According to HSE06, Cd3STe2 (space group Imm2, no. 44) (-2% equibiaxial strain in (001)) (remark: without LO-TO splitting) has a highest optical phonon frequency at Γ of 263 cm-1.

According to PBEsol, ordered AlAs0.5Sb0.5 (space group R3m, no. 160) (ε_[11-20] = -0.5%, uniaxial) (remark: without LO-TO splitting) has a highest optical phonon frequency at Γ of 356 cm-1.

At the PBEsol level, In3O4I (space group P4/mmm, no. 123) (remark: without LO-TO splitting) shows a highest optical phonon frequency at Γ of 603 cm-1.

Measurements on unstrained LiNbO3 (R-3) find a highest zone-centre phonon of 738 cm⁻¹ (powder, Raman scattering). At the HSE06 level, ferroelectric LiNbO3 (space group R3c) (-1% biaxial strain in the (11-20) plane) (remark: without LO-TO splitting) shows a highest optical phonon frequency at Γ of 920 cm-1.